In2 N1 Ti4 in I41/amd
functional: DFT-r2SCAN
largest atomic magnetic moment: 0.26 μB
μ_0M_s: 0.00 T
magnitude of the spin polarization at the Fermi level: 0.00 %
lowest energy among non-FM spin configurations, referenced to FM: -7 meV per magnetic atom

Ge2 Ni3 in P63/mcm
functional: DFT-r2SCAN
shear modulus: 63 GPa
Young's modulus of elasticity: 168 GPa

Ba6 F17 Li4 Mg2 N1 in P4/mmm
functional: DFT-r2SCAN
density: 5.20 g/cm^3
E_hull (compound itself excluded from the hull): 43 meV/atom
cohesion energy: 4.98 eV per atom

O11 Pb9 Ti1 in P4
functional: r2SCAN+rVV10
net magnetization: 0.00 Bohr magnetons per atom

Ba1 Ru21 in P-62m
functional: DFT-r2SCAN
V/N: 15.9 Å3/atom

Be2 Ga1 Ge1 N5 Si1 in P21, (101) facet
functional: DFT-r2SCAN
valence band maximum below the vacuum level: 6.26 eV

C4 Hf8 Ni1 S8 in P3m1
functional: DFT-PBEsol
density: 8.38 g/cm^3
E_hull (compound itself excluded from the hull): 122 meV/atom
N(EF): 0.35 per eV per atom

Mg5 Ni1 O6 in Amm2
functional: r2SCAN+U
calculated Eg^dir: 3.59 eV

CdGa4O7 in C2/c
functional: DFT-r2SCAN
net magnetization: 0.00 Bohr magnetons per atom

Al1 Li1 Rh2 in Fm-3m
functional: DFT-r2SCAN
density: 7.87 g/cm^3
cohesion energy: 4.70 eV per atom
N(EF): 0.493 per eV per atom

O28 Rb6 Ta5 V5 in Pm
functional: DFT-r2SCAN
V/N: 14.1 Å3/atom

B2 Cr1 O6 in I-42m, (111) facet, no spin
functional: r2SCAN+rVV10
remark: may be polar
surface energy: 0.30 J/m²

Ga1 Ge5 Pt3 in Imm2, (031) facet
functional: DFT-r2SCAN
surface energy: 0.71 J/m²

Ga3 In1 Se5 in P1, (11-1) facet
functional: r2SCAN+rVV10
surface energy: 0.47 J/m²

Ta2Si2N5 in P63/mmc, (0001) surface, slab: large
functional: RPBE
RPBE adsorption energy of O: 3.21 eV

Ba1 Gd1 O2 in R-3m
functional: DFT-r2SCAN
B0: 104 GPa

Sb2Se3 (antimony(III) selenide) in R-3m
functional: HSE06+D3
V/N: 25.4 Å3/atom
experimental value: Sb2Se3 (Pnma): volume = 27.09 Å³/atom (diffraction)

Ni4 Sn1 Y1 in F-43m, (100) facet, no spin
functional: DFT-r2SCAN
work function Φ: 3.28 eV

Ba2 O6 U1 Zn1 in Fm-3m, (111) facet
functional: DFT-r2SCAN
valence band maximum below the vacuum level: 4.66 eV

Be3 Cd2 S1 Se4 in Cmc21
functional: r2SCAN+rVV10
calculated electronic band gap: 2.76 eV

Zr4N5H in Cm, (101) surface
functional: DFT-PBEsol
surface energy: 1.26 J/m²

ZnPo (zinc polonide) in F-43m, (110) facet
functional: r2SCAN+rVV10
valence band maximum below the vacuum level: 4.88 eV

Gd2YO3ClF2 in P-3m1
functional: r2SCAN+rVV10
shear modulus: 38 GPa
Young's modulus of elasticity: 96 GPa

Bi1 Er1 S3 in Pnma
functional: DFT-HSE06
remark: 4f levels left out
calculated Eg^dir: 2.90 eV
calculated band gap in the presence of spin-orbit coupling: 2.22 eV